PBE run on zirconium telluride ZrTe5, nanosheet, +2.25% biaxial strain in its plane finished: mean NN distance = 2.909 angstrom, vertical distance between the top and bottom atoms = 5.343 angstrom, minimum first-shell coordination distance d_min of Zr = 2.987 angstrom, longest Zr bond length in the first coordination shell = 3.025 angstrom
PBEsol run on PbGeSi4N8 (F-43m) finished: bulk elastic modulus = 247 GPa
PBEsol run on Mn3ZnN (Pm-3m), -3% biaxial strain in the (001) plane, other dimensions held finished: net magnetization = 0.71 μB per atom
HSE03 run on LiOH (R3m), -1.5% uniaxial strain along [0001] finished: computed min. direct gap = 6.480 eV
PBEsol run on WMoS4, sheet, +1% uniaxial strain in its plane, at right angles to a shortest lattice vector finished: lowest optical-branch frequency at the BZ center (negative for an imaginary mode) = 142.2 cm-1
HSE06 run on ScGeBiTe4, nanosheet finished: computed bandgap energy = 1.27 eV
PBEsol run on K10N3I (P-6m2), +3.6% uniaxial strain along [0001], other dimensions held finished: ΔE vs. the undeformed cell = 3.756 meV atom⁻¹, longitudinal stress in uniaxial tension (+) or compression (−) = 0.845 GPa
WC run on NbTa (R-3m) finished: density of electronic states g(E) within roughly 0.2 eV on either side of the Fermi level = 1.450 states/eV per atom
PBE run on GeTe, nanosheet finished: hole conductivity effective mass (directional harmonic mean) = 0.145 m₀
PBE run on Nb4CN3 (Pm), -1.5% biaxial strain in the (100) plane, other dimensions held finished: density of electronic states g(E) within roughly 0.2 eV on either side of the Fermi level = 0.432 states/eV per atom, ΔE vs. the undeformed cell = 11.05 meV atom⁻¹, direction-averaged in-plane stress σip (positive for tension) = -9.850 GPa
PBEsol run on SiSn (Fm-3m) (remark: doubtful: it includes the strain energy of another functional's geometry) finished: E − E(R-3m) = 49.43 meV atom⁻¹
MACE-MPA-0 (machine-learned potential) run on FeGa2 (P4/mmm), on the lattice of FeSi2 (remark: without LO-TO splitting) finished: maximum zone-center phonon frequency (no LO-TO splitting) = 336 cm-1
PBEsol+D3(BJ) run on InGa2As2Bi (P3m1), on the lattice of InGa2As2Sb finished: computed bandgap energy = 0.00 eV
PBEsol+D3(BJ) run on bcc In finished: mean atomic volume = 24.2 A^3/atom; vs measured: In (I4/mmm): volume = 26.02 Å³/atom (diffraction)
HSE06@PBE run on WMoS3Se (P3m1), -3.6% uniaxial strain along [0001] finished: computed min. direct gap = 1.921 eV
PBE run on tantalum tungsten molybdenum carbide Ta2WMo3C6 (Cm), +4.5% uniaxial strain along [001] finished: longest Mo bond length in the first coordination shell = 2.517 angstrom, mean transverse strain ε_trans = -1.089 %
PBE run on cadmium bromide CdBr2, nanosheet finished: lowest optical-branch frequency at the BZ center (negative for an imaginary mode) = 67.83 cm-1
PET-OMat-S (machine-learned potential) run on molybdenum indium selenide Mo4InSe8 (F-43m) (remark: without LO-TO splitting) finished: maximum zone-center phonon frequency (no LO-TO splitting) = 312 cm-1
MS2 run on hafnium germanide Hf3Ge2 (P4/mbm) finished: density of electronic states g(E) within roughly 0.2 eV on either side of the Fermi level = 0.685 states/eV per atom
LDA run on PbSi5C6 (P3m1) finished: computed bandgap energy = 0.15 eV
GW (G0W0 from LDA) run on rutile (TiO2) finished: computed min. direct gap = 3.271 eV; vs measured: smallest direct gap = 3.2 eV (rutile)
MACE-MPA-0 (machine-learned potential) run on aluminum indium phosphide Al3InP4 (P-43m), P-42m order finished: mean atomic volume = 22.1 A^3/atom
r2SCAN run on La-Mg-In compound La2MgIn9 (P-3m1), -3% biaxial strain in the (0001) plane finished: length of lattice vector a = 6.438 angstrom, c-axis length = 8.434 angstrom, density = 7.324 g/cm^3, mean NN distance = 3.197 angstrom, minimum first-shell coordination distance d_min of La = 3.226 angstrom, longest La bond length in the first coordination shell = 3.444 angstrom
PBEsol run on Sn2CO2 (I-4m2), at 1.5 GPa finished: relative volume variation = -1.600 %
PBE run on AlHf2VO8 (I-4), +3.6% biaxial strain in the (001) plane finished: out-of-plane strain ε⊥ for the (001) orientation = -2.807 %
HSE06+D3(BJ)-ATM run on yttrium oxide Y2O3 (Pbcn), on the lattice of In2O3 finished: computed bandgap energy = 6.17 eV; vs measured: unstrained Y2O3 (cubic, Ia-3): band gap = 5.6 eV
HSE06 run on manganese telluride MnTe (Fm-3m), spins ferromagnetic finished: net magnetization = 2.48 μB per atom
revPBE run on Hf3ZrO8 (P-4m2) finished: computed bandgap energy = 4.39 eV
PBEsol run on Pb5STe4 (I4/mmm), at 2 GPa finished: mean atomic volume = 30.7 A^3/atom
PBEsol0 run on cubic PbTiO3 (Pm-3m), started as Pmmm finished: computed min. direct gap = 3.398 eV
MACE-MPA-0 (machine-learned potential) run on In2NAs (P-4m2) finished: lowest optical-branch frequency at the BZ center (negative for an imaginary mode) = 68.34 cm-1
r²SCAN+D3(BJ) run on W3MoS6Te2 (Pm), +1.5% biaxial strain in the (001) plane (remark: doubtful) finished: electron effective mass m* = 0.63 m₀